rock salt AgCl by GGA-PBE => shear modulus (VRH average) 7.07 GPa, E_Hill 20.09 GPa, elastic constant C11 54.50 GPa, elastic constant C12 37.25 GPa, elastic constant C44 6.18 GPa, Poisson's ratio (Voigt–Reuss–Hill average) 0.422; vs expt.: shear modulus = 8.03 GPa (isotropic average of measured elastic constants), Young's modulus = 20 GPa, C11 = 75.85 GPa (single crystal, 20 K, ultrasonic), C12 = 36.2 GPa (NaCl type, single crystal, 298 K), C44 = 6.16 GPa (rock-salt, single crystal, 300 K), Poisson's ratio = 0.415 (rock salt, 293 K, Hill average of single-crystal constants, ultrasonic pulse)
Pb2ZnSe2Te (space group I4/mmm) by PET-MAD-S 1.6 (machine-learned potential) => shear modulus (VRH average) 16.28 GPa, E_Hill 43.59 GPa, elastic constant C11 73.89 GPa, elastic constant C12 38.42 GPa, elastic constant C13 21.93 GPa, elastic constant C33 93.25 GPa
HfZrNi2Sn2 (space group P-4m2) by PET-OMAD-S (machine-learned potential) => shear modulus (VRH average) 70.30 GPa, E_Hill 177.8 GPa, maximum zone-centre vibrational frequency of the computational cell 236.7 cm⁻¹, ΔH_mix relative to HfNiSn (F-43m) and ZrNiSn (F-43m) -0.558 meV atom⁻¹, Poisson's ratio (Voigt–Reuss–Hill average) 0.264, polycrystalline longitudinal sound velocity 4.848 km s⁻¹
MgGeN2 (space group R-3m) by PET-MAD-S 1.6 (machine-learned potential) => shear modulus (VRH average) 155.1 GPa, E_Hill 372.7 GPa, elastic constant C11 470.9 GPa, elastic constant C12 142.9 GPa, elastic constant C13 42.96 GPa, elastic constant C33 481.4 GPa
B3PN2 (space group Imm2, orthorhombic) by GGA-PBEsol => shear modulus (VRH average) 251.4 GPa, E_Hill 576.7 GPa, maximum zone-centre vibrational frequency of the computational cell 992.4 cm⁻¹, ΔH_mix relative to BP (F-43m) and BN (F-43m) 441.8 meV atom⁻¹, Poisson's ratio (Voigt–Reuss–Hill average) 0.147, theoretical Vickers hardness (Hv, empirical model) 37.97 GPa
AlB2 (space group P6/mmm, hexagonal) by PET-OMAD-S (machine-learned potential) => shear modulus (VRH average) 104.8 GPa, E_Hill 264.6 GPa, elastic constant C11 564.4 GPa, elastic constant C12 97.28 GPa, elastic constant C13 -0.44 GPa, elastic constant C33 394.0 GPa; vs expt.: Young's modulus = 500 GPa (single crystal, platelets, tensile, in platelet plane)
TlSe-type TlInTe2 by GGA-PBEsol => shear modulus (VRH average) 15.71 GPa, E_Hill 39.44 GPa, elastic constant C11 40.46 GPa, elastic constant C12 17.54 GPa, elastic constant C13 16.71 GPa
NaH (space group Fm-3m) by GGA-PBEsol => shear modulus (VRH average) 20.41 GPa, E_Hill 47.76 GPa, elastic constant C11 47.54 GPa, elastic constant C12 12.40 GPa, elastic constant C44 22.56 GPa, maximum zone-centre vibrational frequency of the computational cell 840.2 cm⁻¹
BaCd3F8 (space group Pm-3m, cubic) by GGA-PBEsol => shear modulus (VRH average) 22.31 GPa, E_Hill 62.00 GPa, maximum zone-centre vibrational frequency of the computational cell 390.6 cm⁻¹, Poisson's ratio (Voigt–Reuss–Hill average) 0.389, polycrystalline longitudinal sound velocity 4.538 km s⁻¹, polycrystalline shear wave velocity 1.933 km s⁻¹
SrPd (space group Cmcm, orthorhombic) by PET-OMAD-S (machine-learned potential) => shear modulus (VRH average) 19.87 GPa, E_Hill 51.43 GPa, Poisson's ratio (Voigt–Reuss–Hill average) 0.294, polycrystalline longitudinal sound velocity 3.329 km s⁻¹, polycrystalline shear wave velocity 1.797 km s⁻¹, elastic-constant Debye temperature TD 201.1 K
In4AsN3 (space group P-43m, cubic) by GGA-PBEsol => shear modulus (VRH average) 36.49 GPa, E_Hill 97.99 GPa, maximum zone-centre vibrational frequency of the computational cell 466.1 cm⁻¹, ΔH_mix relative to InAs (F-43m) and InN (F-43m) 174.9 meV atom⁻¹, Poisson's ratio (Voigt–Reuss–Hill average) 0.343, theoretical Vickers hardness (Hv, empirical model) 5.511 GPa
alpha-MgH2 (space group P42/mnm, tetragonal), uniaxial strain ε = +0.5% along [110] by GGA-PBEsol => shear modulus (VRH average) 32.65 GPa, E_Hill 80.70 GPa, ΔE vs. the undeformed cell 0.052 meV atom⁻¹, Poisson's ratio (Voigt–Reuss–Hill average) 0.236, polycrystalline longitudinal sound velocity 8.077 km s⁻¹
PbMgSe2 (space group R-3m, rhombohedral) by GGA-PBEsol => shear modulus (VRH average) 30.69 GPa, E_Hill 78.50 GPa, elastic constant C11 93.65 GPa, elastic constant C12 36.65 GPa, elastic constant C13 44.00 GPa
SnOS (space group P213, cubic) by PET-OMAD-S (machine-learned potential) => shear modulus (VRH average) 26.87 GPa, E_Hill 74.32 GPa, elastic constant C11 146.1 GPa, elastic constant C12 85.33 GPa, elastic constant C44 24.75 GPa, Poisson's ratio (Voigt–Reuss–Hill average) 0.383
SrGaGeH (space group P3m1) by PET-OMAD-S (machine-learned potential) => shear modulus (VRH average) 33.03 GPa, E_Hill 80.90 GPa, elastic constant C11 120.1 GPa, elastic constant C12 36.05 GPa, elastic constant C13 25.19 GPa, elastic constant C33 58.27 GPa
ZnSiN2 (space group P3m1) by PET-OMAD-S (machine-learned potential) => shear modulus (VRH average) 95.32 GPa, E_Hill 243.5 GPa, elastic constant C11 322.9 GPa, elastic constant C12 124.5 GPa, elastic constant C13 89.39 GPa, elastic constant C33 386.4 GPa
ordered W0.5Mo0.5 (space group P4/nmm, tetragonal) by PET-OMAD-S (machine-learned potential) => shear modulus (VRH average) 107.1 GPa, E_Hill 284.8 GPa, elastic constant C11 436.7 GPa, elastic constant C12 200.2 GPa, elastic constant C13 198.2 GPa, elastic constant C33 437.8 GPa
Mg5Al3 (space group Amm2, orthorhombic) by GGA-PBEsol (remark: doubtful) => shear modulus (VRH average) 24.49 GPa, E_Hill 63.33 GPa, mixing energy relative to Mg and Al in the P63/mmc structure 11.00 meV atom⁻¹, Poisson's ratio (Voigt–Reuss–Hill average) 0.293, polycrystalline longitudinal sound velocity 6.266 km s⁻¹, polycrystalline shear wave velocity 3.391 km s⁻¹
Cd2TiSnO6 (space group R3) by PET-OMAD-S (machine-learned potential) => shear modulus (VRH average) 43.06 GPa, E_Hill 117.8 GPa, maximum zone-centre vibrational frequency of the computational cell 626.7 cm⁻¹, ΔH_mix relative to CdTiO3 (R-3) and CdSnO3 (R-3) 32.57 meV atom⁻¹, Poisson's ratio (Voigt–Reuss–Hill average) 0.367, polycrystalline longitudinal sound velocity 5.609 km s⁻¹
antifluorite Na2S (space group Fm-3m), -1% biaxial strain in the (001) plane by GGA-PBEsol => shear modulus (VRH average) 18.69 GPa, E_Hill 46.83 GPa, ΔE vs. the undeformed cell 1.093 meV atom⁻¹, average in-plane stress (tensile positive) -0.638 GPa, Poisson's ratio (Voigt–Reuss–Hill average) 0.253
Cs2PtI6 (space group Fm-3m, cubic) by PET-MAD-S 1.6 (machine-learned potential) => shear modulus (VRH average) 5.86 GPa, E_Hill 14.52 GPa, elastic constant C11 14.83 GPa, elastic constant C12 6.54 GPa, elastic constant C44 7.38 GPa, Poisson's ratio (Voigt–Reuss–Hill average) 0.240
B1 CaO by GGA-PBEsol => shear modulus (VRH average) 80.17 GPa, E_Hill 195.4 GPa, elastic constant C11 230.0 GPa, elastic constant C12 58.83 GPa, elastic constant C44 76.74 GPa; vs expt.: shear modulus = 81 GPa (rock salt, 298 K, Hill average of single-crystal constants, ultrasonic pulse), Young's modulus = 200 GPa (ceramic), C11 = 224 GPa (cubic), C12 = 59 GPa (NaCl type, single crystal, 298 K), C44 = 81 GPa (NaCl type, single crystal, 298 K)
Heusler ZrCu2Al (space group Fm-3m, cubic) by PET-OMAD-S (machine-learned potential) => shear modulus (VRH average) 38.73 GPa, E_Hill 105.5 GPa, elastic constant C11 160.7 GPa, elastic constant C12 110.4 GPa, elastic constant C44 51.71 GPa, Poisson's ratio (Voigt–Reuss–Hill average) 0.362
Ga2BAs2Sb (space group I-4m2) by GGA-PBEsol => shear modulus (VRH average) 42.32 GPa, E_Hill 107.0 GPa, elastic constant C11 130.7 GPa, elastic constant C12 41.06 GPa, elastic constant C13 52.41 GPa, elastic constant C33 128.3 GPa
antifluorite Li2Se (space group Fm-3m, cubic) by GGA-PBEsol => shear modulus (VRH average) 26.89 GPa, E_Hill 64.29 GPa, elastic constant C11 68.33 GPa, elastic constant C12 18.63 GPa, elastic constant C44 28.34 GPa
TaNi2 (space group I4/mmm) by PET-OMAD-S (machine-learned potential) => shear modulus (VRH average) 71.48 GPa, E_Hill 192.9 GPa, elastic constant C11 264.8 GPa, elastic constant C12 230.9 GPa, elastic constant C13 132.0 GPa, elastic constant C33 407.0 GPa
FeAg3 (space group Pm-3m, cubic) by MACE-MPA-0 (machine-learned potential) (remark: not the ground state) => shear modulus (VRH average) 30.75 GPa, E_Hill 83.24 GPa, maximum zone-centre vibrational frequency of the computational cell 168.1 cm⁻¹, mixing energy relative to Ag and Fe in the Fm-3m structure 324.2 meV atom⁻¹, Poisson's ratio (Voigt–Reuss–Hill average) 0.353, polycrystalline longitudinal sound velocity 3.798 km s⁻¹
LiZnF3 (space group Pm-3m, cubic) by GGA-PBEsol => shear modulus (VRH average) 27.76 GPa, E_Hill 74.99 GPa, elastic constant C11 150.0 GPa, elastic constant C12 50.37 GPa, elastic constant C44 18.38 GPa
AlNbCO (space group P3m1, trigonal) by MACE-MPA-0 (machine-learned potential) => shear modulus (VRH average) 28.76 GPa, E_Hill 81.35 GPa, elastic constant C11 187.0 GPa, elastic constant C12 117.1 GPa, elastic constant C13 135.4 GPa, elastic constant C33 337.9 GPa
Y4AsP3 (space group Pm-3m) by LDA => shear modulus (VRH average) 63.50 GPa, E_Hill 155.7 GPa, maximum zone-centre vibrational frequency of the computational cell 279.4 cm⁻¹, ΔH_mix relative to YAs (Fm-3m) and YP (Fm-3m) 7.121 meV atom⁻¹, Poisson's ratio (Voigt–Reuss–Hill average) 0.226, polycrystalline longitudinal sound velocity 6.010 km s⁻¹
MgCuP (space group P63/mmc, hexagonal) by PET-OMat-S (machine-learned potential) => shear modulus (VRH average) 27.29 GPa, E_Hill 74.21 GPa, elastic constant C11 175.9 GPa, elastic constant C12 110.3 GPa, elastic constant C13 36.71 GPa, elastic constant C33 119.2 GPa
B1 SrS, at 3 GPa by GGA-PBEsol => shear modulus (VRH average) 38.07 GPa, E_Hill 95.79 GPa, elastic constant C11 155.1 GPa, elastic constant C12 21.37 GPa, elastic constant C44 25.63 GPa